Computed values

* D019 TiCo3: DFT (PBEsol) volume 11 Å3/atom [observed: TiCo3 (Pm-3m): volume 11.38 Å³/atom (diffraction)]
* Ti4Mo (space group I4/m), (100) surface, 10.7 Å film: MS1 (remark: doubtful: it includes the strain energy of another functional's geometry) surface energy per unit area 2.4 J/m2
* SrAuSbSe3 (space group #11): SOGGA N(E) within ~0.4 eV of E_F 0.105 states/eV per atom
* Y2PtSi (space group Amm2), (010) surface, 4.0 Å film: HSE12+SOC calculated band-gap energy 0.5 eV
* WRh (space group #51), (100) slab, slab thickness = 6.6 Å: DFT (PBEsol) work function φ 5.1 eV
* PdCd, (110) film, about 11 Å thick, with Zn for the outermost Cd: DFT (PBEsol) work function φ 4.3 eV
* Ta2S, vanadium atom occupying a Ta lattice site (13-fold site) in a sheet, 25% V doping: DFT (r2SCAN) lattice constant a 3.271 angstrom, thickness t measured between outermost atomic centres 6.889 angstrom, average distance from the impurity site to the 13 nearest atoms 2.898 angstrom, change in the in-plane area per atom -2.897 %
* RbTe (space group #189), neutral H interstitial, 36-atom supercell: DFT (r2SCAN) (remark: doubtful) calculated largest energy gap near the Fermi level 0.759 eV
* PrAgSb2 (space group P4/nmm): MS-PBEl calculated band-gap energy 0.0 eV
* Cd4GaP7 (space group #1), dopants far apart: r2SCAN-L (remark: doubtful: it includes the strain energy of another functional's geometry) pair interaction energy E_int (negative values indicate attraction) -0.280 eV
* PbBrI (space group Pnma): DFT-LDA (remark: doubtful: it includes the strain energy of another functional's geometry) formation enthalpy -1.0 eV atom⁻¹
* Y3NiSn5 (space group #189), (10-10) slab, slab thickness = 6.6 Å: DFT (r2SCAN) work function φ 3.2 eV
* Sc5Hf3N8 (space group #166), S atom occupying a N lattice site (next to 3 Hf and 3 Sc), 1 of 16 replaced: hybrid DFT (HSE06) ΔE_sub 2.7 eV
* Ti4O5 (space group #87), Sb atom occupying a Ti lattice site, 1 of 16 replaced: DFT (r2SCAN) (remark: doubtful) ΔE_sub 6.1 eV
* Eu2PBr (space group R-3m), (10-10) surface, 7.3 Å film: DFT (r2SCAN) work function φ 2.7 eV
* Ti3CrC4 (space group #166), neutral Ti vacancy (site 2 of 2), 32-atom supercell: DFT (r2SCAN) N(E) within ~0.4 eV of E_F 0.350 states/eV per atom, near-E_F spin polarization 30.46 %, net magnetic moment of the simulation cell (spin only) 5.668 μB, highest spin moment of any atom 1.758 μB
* CsGaBiH (space group #156): HISS calculated band-gap energy 0.6 eV
* Ti3TaMn2, (101)-oriented slab, thickness: approx. 11 Å, indexing: ordered cell: DFT (r2SCAN) N(E) within ~0.2 eV of E_F 0.846 states/eV per atom, near-E_F spin polarization -8.28 %, highest spin moment of any atom 4.120 μB
* HfTiW2O8 (space group Cm): vdW-DF3-opt2 (remark: doubtful: it includes the strain energy of another functional's geometry) mixing enthalpy with respect to C2/m HfWO4 and C2/m TiWO4 10.69 meV/atom
* NbMoSn4 (space group #140), Sb atom occupying a Sn lattice site, 1 of 16 replaced: optB88-vdW (remark: doubtful: it includes the strain energy of another functional's geometry) ΔE_sub -0.1 eV
* Ba2MgF6 (space group I4/mmm), (100) surface, 6.0 Å film: HSE12s+SOC ionization potential (IP) 9.6 eV
* CuNiSbS3 (space group P212121): hybrid DFT (HSE06) calculated minimum vertical band gap 1.696 eV
* ZrPtNi4 (space group F-43m): hybrid DFT (HSE06) N(E) within ~0.4 eV of E_F 0.548 states/eV per atom
* Cs2CaCl2I2 (space group #139), (100) slab, slab thickness = 13.5 Å: hybrid DFT (HSE06) calculated minimum vertical band gap 4.644 eV
* Ir3Si (space group #140), (101) slab, slab thickness = 6.6 Å: DFT (r2SCAN) surface energy per unit area 2.4 J/m2
* Ti3NbCo2 (space group P4/mmm): DFT-LDA N(E) within ~0.4 eV of E_F 1.113 states/eV per atom
* La2FeGe4 (space group Amm2), (110) surface, 7.6 Å film: hybrid DFT (HSE06) magnetization M 0.4 μB per atom
* K2Te3 (space group #62), Bi atom occupying a Te lattice site (6-fold site), 1 of 24 replaced: PET-OMat-S (machine-learned potential) ΔE_sub 0.4 eV
* TiV5Mn4 (space group #123), (101) slab, slab thickness = 11.2 Å: DFT-LDA work function φ 3.8 eV
* HfIr6Ga5 (space group #71), neutral H interstitial, supercell size: 24 atoms, reference: pure elements: hybrid DFT (HSE06) (remark: doubtful: it includes the strain energy of another functional's geometry) formation energy 0.8 eV
* Lu4Sc2IrO12 (space group #1): r2SCAN+D3(BJ) magnetization M 0.2 μB per atom
* Y4RhNi (space group #15), (010) slab, slab thickness = 13.1 Å: hybrid DFT (HSE06) (remark: doubtful: it includes the strain energy of another functional's geometry) surface energy per unit area 0.8 J/m2